Crystal  Symmetry  Functional  Result  experiment
ZrSeS  P3m1, trigonal  r2SCAN+rVV10  atomic volume 24 Å³/atom  -
chalcopyrite silver gallium selenide  -  optB88-vdW  lattice constant a 6.044 Å; lattice parameter c 11.206 Å  a = 5.985, c = 10.9 Å (chalcopyrite, 298 K)
Bi2Ge3O9  P6_3/m, hexagonal  rVV10  formation energy from the elements -1.6 eV/atom  -
La4Cu6MnS10  P-1  B3LYP  formation energy from the elements -1.5 eV/atom  -
2D layered perovskite cesium antimony iodide  -  DFT-HSE06  theoretical band gap 2.0 eV  band gap 1.95 eV (layered polymorph, powder, UV-vis reflectance)
Tl2O  R-3m  vdW-DF2  atomic volume 28 Å³/atom  volume 22.51 Å³/atom (diffraction)
sodium manganese trifluoride  Pnma, orthorhombic  AM05  B0 60 GPa  -
NaCl-type gadolinium nitride  -  revPBE  atomic volume 16 Å³/atom  volume 15.62 Å³/atom (diffraction)